Simulation summary

Calculations on the CsF6FeGa(11-20) surface in P312, no. 149 (10.8 Å thin film) with HISS yield a net magnetic moment μ of 0.44 μB per atom.

With HSE06 hybrid DFT, we obtain for the (11-20) surface of KRhF6 in R-3m (11.3 Å film) a net magnetic moment μ of 0.25 μB per atom.

Calculations on Co2Ni8Zn in C2/m, no. 12 with HSE06 hybrid DFT yield a net magnetic moment μ of 0.90 μB per atom.

Calculations on the Ir2SnU2(1 0 0) surface in P4/mbm, no. 127 (7.6 Å thin film) with BEEF-vdW yield a net magnetic moment μ of 0.75 μB per atom.

With DFT (PBEsol), we obtain for V3NbCo2 in P4/mmm a net magnetic moment μ of 0.43 μB per atom.

With HSE06 hybrid DFT, we obtain for the B2Fe5(1 0 0) surface in Cmmm, no. 65 (5.8 Å thin film) a net magnetic moment μ of 2.06 μB per atom.

With TM, we obtain for Cu4MnSe2Te2 in C2, no. 5 a net magnetic moment μ of 0.35 μB per atom.

Calculations on the (11-20) surface of Fe2Co3Pd3 in P3m1 (6.6 Å film) with r2SCAN meta-GGA yield a net magnetic moment μ of 1.61 μB per atom.

With DFT (PBEsol), we obtain for Au4Mn2Pd3 in C2/m, no. 12 (remark: not the ground state) a net magnetic moment μ of 0.95 μB per atom.

With HSE12s, we obtain for the Ni8Sb(1 0 1) surface in I4/mmm, no. 139 (12.9 Å thin film) a net magnetic moment μ of 0.80 μB per atom.

Calculations on the (11-20) surface of CoPbO6At in P312 (7.8 Å film) with r2SCAN+rVV10 yield a net magnetic moment μ of 0.15 μB per atom.

With PBEsol+SOC, we obtain for GaIr4SnU4 in P4/m, no. 83 (remark: doubtful) a net magnetic moment μ of 0.19 μB per atom.

With HSE06 hybrid DFT, we obtain for an isolated sheet of F6FeY in C2/m, no. 12 (thickness of 2 layers) a net magnetic moment μ of 0.62 μB per atom.

With r2SCAN meta-GGA, we obtain for RbMn5S8 in C2/m a net magnetic moment μ of 1.15 μB per atom.

With DFT (PBEsol), we obtain for CoNi6Zr in P4/mmm, no. 123 a net magnetic moment μ of 0.43 μB per atom.

With DFT-LDA, we obtain for the FeIrTi2(1 1 0) surface in Fm-3m, no. 225 (4.3 Å thin film) a net magnetic moment μ of 0.00 μB per atom.

Calculations on Heusler Co2SnTi in Fm-3m, no. 225 with DFT (PBEsol) yield a net magnetic moment μ of 0.50 μB per atom. As measured, it has a saturation moment per atom of 0.49 μB.

With vdW-DF2, we obtain for GeMnSc in P4/nmm, no. 129 a net magnetic moment μ of 0.70 μB per atom.

Calculations on the VW(1 0 0) surface in Cmmm, no. 65 (7.7 Å thin film) with DFT (PBEsol) yield a net magnetic moment μ of 0.32 μB per atom.

With rMS-RPBEl, we obtain for the Al4Fe5Si(1 0 1) surface in P4/mmm, no. 123 (11.0 Å thin film) a net magnetic moment μ of 0.43 μB per atom.

With DFT (PBEsol), we obtain for BaFeMnP2 in I-4m2, no. 119 a net magnetic moment μ of 0.20 μB per atom.

With mBEEF, we obtain for Co5Si in P4/mmm a net magnetic moment μ of 1.17 μB per atom.

Calculations on the CuGdO3(1 0 0) surface in Pnma, no. 62 (6.2 Å thin film) with r2SCAN meta-GGA yield a net magnetic moment μ of 1.40 μB per atom.

With MS1, we obtain for INU in P4/nmm, no. 129 a net magnetic moment μ of 0.67 μB per atom.